Calculated properties

We ran HSE06 hybrid DFT on Rb₂MnF₄ (I4/mmm, No. 139) (remark: not the ground state) and found that its density is 3.955 g cm⁻³, its average nearest-neighbor distance is 2.318 Å, its lattice parameter along the a axis is 4.264 Å, its c lattice constant is 13.94 Å and its ⟨dNN⟩ (Mn site, 6-fold coordination) is 2.126 Å. In the lab, it shows a density of 3.987 g/cm³ (K2NiF4 type, X-ray density) and a = 4.229 Å (K2NiF4 type, single crystal, 300 K, X-ray diffraction).
We ran DFT (PBEsol) on LaCo₂SnSi (I4mm, No. 107) (at the lattice parameters of LaCo₂SiGe) and found that its electronic density of states near the Fermi level (within about 0.2 eV) is 0.690 states/eV per atom.
We ran vdW-DF2 on IrCo₃Al₄ (P4/mmm, No. 123) and found that its electronic density of states near the Fermi level (within about 0.2 eV) is 0.539 states/eV per atom.
We ran r2SCAN+SOC on NaScSTe (Cc, No. 9) and found that its CBM effective mass is 0.75 m₀.
We ran DFT (PBEsol) on RbNa₂H₂F (I4/mmm, No. 139) (remark: without LO-TO splitting) and found that its maximum zone-center phonon frequency (no LO-TO splitting) is 930 cm-1.
We ran DFT-LDA on KNO₃ (R32, No. 155) and found that its formation energy per atom is -1.33 eV per atom. In experiments on KNO3 (Pnma), the formation enthalpy is -493 kJ/mol (298 K).
When CrNi2 (P63/mmc) (on the lattice of CrRh2) is calculated with r2SCAN meta-GGA (remark: doubtful), the min. optical phonon freq. at Γ (imag. as negative) is -112.1 cm-1.
When AgCNS (C2/c, No. 15) (external pressure of 4 GPa) is calculated with DFT-LDA, the volume per atom is 14.3 Å³/atom. In experiments on AgCNS (C2/c) at ambient pressure, the volume is 17.71 Å³/atom (diffraction).
When CsTl₂BiF₆ (R3, No. 146) is calculated with r2SCAN meta-GGA (remark: without LO-TO splitting), the maximum zone-center phonon frequency (no LO-TO splitting) is 439 cm-1.
When IrPt₂Ag (Pmmm, No. 47) is calculated with DFT (PBEsol), the density is 18.99 g cm⁻³, the average nearest-neighbor distance is 2.708 Å, the lattice parameter along the a axis is 2.745 Å, the unit-cell edge length b is 3.933 Å, the c lattice constant is 5.592 Å and the ⟨dNN⟩ (Ag site, 12-fold coordination) is 2.795 Å.
We ran HSE06 hybrid DFT on BaCu₂Si (Pmmn, No. 59) (at the lattice parameters of BaNi₂Si) and found that its electronic density of states near the Fermi level (within about 0.2 eV) is 0.290 states/eV per atom.
We ran PET-MAD-S 1.6+D3(BJ) (machine-learned potential) on CuGa₂AsS₂ (I-4m2, No. 119) ([100] axis strained by +2%, remaining dimensions unchanged) (remark: without LO-TO splitting) and found that its maximum zone-center phonon frequency (no LO-TO splitting) is 333 cm-1.
We ran RS-DDH on rhombohedral perovskite KNbO₃ (biaxially strained by +1% in the (10-10) plane, cell otherwise fixed) and found that its theoretical smallest direct gap is 5.072 eV.
When SrPbP (P4/nmm) (at 3 GPa) is calculated with PET-MAD-S 1.6 (machine-learned potential), the min. optical phonon freq. at Γ (imag. as negative) is 28.32 cm-1.
We ran PBEsol+U on ZnInGaSe₃Te (P1, No. 1) and found that its theoretical energy band gap is 1.08 eV.
When TaTiSi₄ (C2/m, No. 12) is calculated with HISS, the electronic density of states near the Fermi level (within about 0.2 eV) is 0.344 states/eV per atom.
We ran HSE06 hybrid DFT on ZrNbSb (I4/mmm, No. 139) (-1% biaxial strain parallel to (100)) and found that its volume per atom is 20.8 Å³/atom.
We ran SOGGA11 on wurtzite MgSe (P6₃mc, No. 186) (biaxially strained by +2.4% in the (10-10) plane, cell otherwise fixed) and found that its strain energy Es is 7.517 meV per atom and its half-trace of the in-plane stress tensor (compression negative) is 1.835 GPa.
We ran DFT-LDA on HfAgGa₂ (P4/mmm, No. 123) (at the lattice parameters of NbAgGa₂) (remark: doubtful) and found that its mean Fermi velocity ⟨vF⟩ is 7.154 10⁵ m/s.
We ran DFT (PBEsol) on In₅NP₄ (R3m, No. 160) and found that its compression modulus is 72 GPa.
We ran r2SCAN meta-GGA on GdPd2In (Fm-3m) (-1% biaxial strain in the (001) plane) and found that its net magnetization is 1.83 μB/atom.
We ran DFT-LDA on KSrCO₃F (P-6m2, No. 187) (-3% biaxial strain parallel to (0001)) and found that its strain energy Es is 15.11 meV per atom and its half-trace of the in-plane stress tensor (compression negative) is -5.878 GPa.
We ran HSE06 hybrid DFT on Cu3VS3Se (R3m) and found that its theoretical smallest direct gap is 2.318 eV.
When CaRu₃SnGe (P-6m2, No. 187) is calculated with mBEEF (remark: doubtful: it includes the strain energy of another functional's geometry), the formation energy per atom is -0.16 eV per atom.
We ran r2SCAN meta-GGA on ScZrRu2 (P4/mmm) and found that its formation energy per atom is -0.72 eV per atom.
We ran TASK on NaBrCl₂ (R-3m, No. 166) and found that its direction-averaged hole mass mh (harmonic mean) is 1.697 m₀.
When WC-type HfS (P-6m2) is calculated with MS1, the electronic density of states near the Fermi level (within about 0.2 eV) is 0.065 states/eV per atom.
We ran MACE-MPA-0 (machine-learned potential) on SrCdSbH (P3m1, No. 156) and found that its shear modulus (VRH average) is 22.94 GPa, its Young's modulus E in the Hill approximation is 57.38 GPa, its elastic stiffness coefficient c11 is 87.39 GPa, its elastic stiffness coefficient c12 is 34.59 GPa, its elastic stiffness coefficient c13 is 20.94 GPa and its elastic stiffness coefficient c33 is 43.66 GPa.
We ran r2SCAN meta-GGA on ZrNi₄Zn (F-43m, No. 216) and found that its λ is 0.236 and its electron mean free path λ (300 K) is 5.561 nm.
We ran HSE06 hybrid DFT on Li₃TaTe₄ (P-43m, No. 215) and found that its theoretical energy band gap is 2.52 eV.
We ran PBEsol on HSE06 bands + spin-orbit coupling on TiSiC2 (P-4m2) (at 3 GPa) (remark: doubtful: the differences between the cells may be largely numerical noise or rounding) and found that its 300 K electron mobility averaged over x, y and z is 983.8 cm²/(V s), its μn (⊥ c, T = 300 K) is 640.7 cm²/(V s) and its electron mobility (∥ c, 300 K) is 1670 cm²/(V s).
When Pd₂PtSn₄ (C2/m, No. 12) is calculated with MACE-MPA-0 (machine-learned potential), the polycrystalline transverse sound velocity is 1.730 km/s and the Debye temperature derived from elastic moduli is 209.3 K.